DFT results

Q: What does PET-MAD-S 1.6 (machine-learned potential) give for cubic perovskite lead zirconium oxide?
A: The VRH shear modulus G is 83.93 GPa, the Hill-averaged Young's modulus is 216.1 GPa, the elastic stiffness constant C11 is 325.0 GPa, the elastic stiffness constant C12 is 91.25 GPa and the elastic stiffness constant C44 is 67.07 GPa.
In the lab, it shows a C11 of 180 GPa (cubic perovskite, single crystal, paraelectric phase, just above Tc, slightly clamped, Brillouin light scattering) and a C44 of 62.6 GPa (cubic perovskite, single crystal, paraelectric phase, close to the antiferroelectric transition temperature, Brillouin light scattering).

Q: What does PBE+U give for Fe1 Mn2 O6 Sb1 [#14]?
A: The lattice parameter along the a axis is 5.309 angstrom, the cell length b is 5.453 angstrom, the c-axis lattice parameter is 9.347 angstrom and the β angle of the conventional unit cell is 124.1 deg.
When Fe1 Mn2 O6 Sb1 (P21/c) is measured, a = 5.246, b = 5.399 Å (polycrystal, 295 K, powder X-ray diffraction, on the paper's own axes).

Task: estimate the DFT-PBE result for Ta6CN2 [P-31c].
Answer: formation energy -0.85 eV per atom

Q: What does rigid-ion Morse (force field) give for Ca1 Mn1 O2 [#12] ((001) plane strained biaxially by -1.6%)?
A: The average volume per atom is 12.1 Å^3/atom.

Task: estimate the DFT-PBEsol result for Ga1 Lu1 O3 [#8] (remark: doubtful).
Answer: m_h* (harmonic average over directions) 4.929 m0

Task: estimate the DFT (LDA) result for half-Heusler TaFeSb.
Answer: lowest optical phonon frequency at Γ (imaginary shown as negative) 186.2 cm⁻¹

Q: What does DFT-PBE give for Re1 S4 V1 [#187]?
A: The average DOS within approximately ±0.2 eV of the Fermi level is 0.880 states/eV per atom.

Task: estimate the DFT-r2SCAN result for In1 Lu1 O8 Ta2 [#3] ((001) plane strained biaxially by +1.5%).
Answer: average volume per atom 12.5 Å^3/atom

Task: estimate the DFT-PBE result for Al1 As3 Ga1 In1 [#44] (-1% axial strain in the [010] direction).
Answer: lattice parameter along the a axis 4.161 angstrom, cell length b 4.124 angstrom, c-axis lattice parameter 17.76 angstrom, volumetric mass density 4.753 g/cm³, mean NN distance 2.521 angstrom and shortest In nearest-neighbour distance 2.632 angstrom

Q: What does DFT (LDA) give for Ba1 Cu1 O4 Pb1 [#107] ((100) plane strained biaxially by +1.5%)?
A: The average DOS within approximately ±0.2 eV of the Fermi level is 0.419 states/eV per atom.

Task: estimate the PBE+U result for Ba4 Ca1 O15 V5 [#83].
Answer: lattice parameter along the a axis 8.845 angstrom and c-axis lattice parameter 4.018 angstrom

Q: What does WC give for Co4 Ni1 Pd3 [#38] ((001) plane strained biaxially by -3%)?
A: The total magnetic moment per atom is 1.09 Bohr magnetons per atom.

Q: What does HSE06@PBE give for tantalum(V) oxide (Ta2O5) [#139]?
A: The theoretical E_g is 3.46 eV.
Measurements on Ta2O5 (phase not stated) find a band gap of 4.0 eV (approximate).

Task: estimate the DFT-r2SCAN result for an ultrathin sheet of I1 P1 W1 (biaxial strain ε_∥ = +3%).
Answer: lowest optical phonon frequency at Γ (imaginary shown as negative) 70.45 cm⁻¹

Q: What does DFT-r2SCAN give for Ge1 Hf2 O8 Si1 [#44]?
A: The volumetric mass density is 7.710 g/cm³, the mean NN distance is 1.857 angstrom, the lattice parameter along the a axis is 6.426 angstrom, the cell length b is 6.498 angstrom, the c-axis lattice parameter is 6.041 angstrom and the mean bond length between the Hf site and its 6 nearest neighbours is 2.056 angstrom.

Task: estimate the SevenNet-l3i5 (machine-learned potential) result for orthorhombic MgSiN2 [Pna21] (+1% uniaxial strain along [100]).
Answer: E(ε) − E(0) 0.809 meV per atom and uniaxial stress (tension positive) 2.400 GPa

Q: What does DFT-PBEsol give for Ba1 Mn1 O6 Sn1 W1 [#216]?
A: The total magnetic moment per atom is 0.46 Bohr magnetons per atom.

Task: estimate the DFT-PBE result for Al2 Ga3 Sb5 [#44].
Answer: m_h* (harmonic average over directions) 0.091 m0

Q: What does SevenNet-0 (machine-learned potential) give for alpha-lead difluoride [#62] ((010) plane strained biaxially by +1%)?
A: The E(ε) − E(0) is 0.640 meV per atom and the avg. in-plane stress (+ = tension) is 0.597 GPa.

Task: estimate the DFT-PBE result for an ultrathin sheet of Re2 S3 Se3 W1 (biaxial strain ε_∥ = -2%) (remark: doubtful).
Answer: ionization potential 4.39 eV

Q: What does SevenNet-0 (machine-learned potential) give for Co1 Ge2 Ni3 Si2 [#99]?
A: The formation energy is -0.32 eV per atom.

Q: What does DFT-PBE give for tetragonal La2CoO4 [#139] (in the ferromagnetic phase)?
A: The lattice parameter along the a axis is 3.824 angstrom, the c-axis lattice parameter is 12.83 angstrom, the volumetric mass density is 7.090 g/cm³ and the mean NN distance is 2.150 angstrom.

Q: What does DFT-r2SCAN give for CaMnBiBr [Pmm2] (remark: not the ground state)?
A: The largest local spin magnetic moment μ_spin is 4.483 Bohr magnetons.

Q: What does DFT-PBEsol give for C4 Ge2 Pb1 Si5 [#146]?
A: The formation energy is 0.36 eV per atom.